When B<sub>6</sub>N<sub>3</sub>AsP<sub>2</sub> (Cm) (biaxially strained by +3% in the (001) plane) is calculated with MACE-MPA-0 (machine-learned potential), the volume is 10 Å³ per atom.
When YNb<sub>3</sub>C<sub>3</sub> (P-6m2) (biaxially strained by +3% in the (0001) plane) is calculated with PET-OMAD-S (machine-learned potential) (remark: doubtful: it relaxed to a cell whose proportions differ from the given one's by over 8%), the volume is 16 Å³ per atom.
When AlMoRuAu (F-43m) (under an applied pressure of 2 GPa) is calculated with DFT (PBE), the volume is 15 Å³ per atom.
We ran DFT (r2SCAN) on CSi<sub>7</sub> (P-43m) and found that its volume is 17 Å³ per atom.
When TiMo<sub>3</sub>N<sub>4</sub> (P-3m1) is calculated with DFT (LDA), the volume is 9 Å³ per atom.
In the lab, GeO2 (P42/mnm) shows a volume of 9.26 Å³/atom (diffraction). We ran DFT (r2SCAN) on ideal beta-cristobalite GeO<sub>2</sub> and found that its volume is 21 Å³ per atom.
We ran DFT (PBEsol) on Na4BaS2Cl2 (P4/mmm) and found that its volume is 30 Å³ per atom.
When SnSi<sub>5</sub>C<sub>6</sub> (Cm) (under uniaxial strain of +0.75% in the [001] direction) is calculated with DFT (PBE), the volume is 11 Å³ per atom.
We ran optB88-vdW on Ca<sub>2</sub>SbH (P-6m2) (under an applied pressure of 6 GPa) and found that its volume is 29 Å³ per atom.
When Ba<sub>2</sub>ScSbO<sub>6</sub> (P4/mmm) (ordered P4/mmm structure with 67% unlike-atom pairs) is calculated with DFT (r2SCAN), the volume is 14 Å³ per atom.
We ran DFT (PBEsol) on B6N5Sb (Cm) and found that its volume is 8 Å³ per atom.
We ran MACE-MPA-0 (machine-learned potential) on MnFePtPd (Cmmm) and found that its volume is 15 Å³ per atom.
When MgGaAlSe<sub>4</sub> (I-4) is calculated with r2SCAN+D4, the volume is 25 Å³ per atom.
When Sb<sub>5</sub>Al<sub>2</sub>P<sub>2</sub>As<sub>5</sub> (R3m) is calculated with DFT (PBEsol), the volume is 29 Å³ per atom.
Measurements on BP (F-43m) find a volume of 11.77 Å³/atom (diffraction). We ran DFT (LDA) on BP (Fmm2) and found that its volume is 16 Å³ per atom.
We ran DFT (PBEsol) on ZrWN<sub>2</sub> (P-3m1) and found that its volume is 11 Å³ per atom.